CsPbI3 in Cmcm
functional: r2SCAN
mean atomic volume: 47.0 Å³ per atom
measured: CsPbI3 (Pnma): volume 44.51 Å³/atom (295 K, diffraction)

monoclinic Ba₃Ag₂P₄ in C2/m, #12
functional: PBEsol
cell length a: 11.67 Å
b lattice parameter: 4.397 Å
cell parameter along the c axis: 8.507 Å
D_calc: 5.738 g cm⁻³
average distance from each atom to its closest neighbor: 2.657 Å
conventional unit cell angle β: 94.51 °

tetragonal Pb₄ZnS₃Se₂ in I4mm, #107
functional: r2SCAN
formation energy per atom: -0.61 eV per atom

SrCuFe2F8 in Cmmm
functional: vdW-DF2
maximum spin magnetic moment on a single atom: 3.824 μB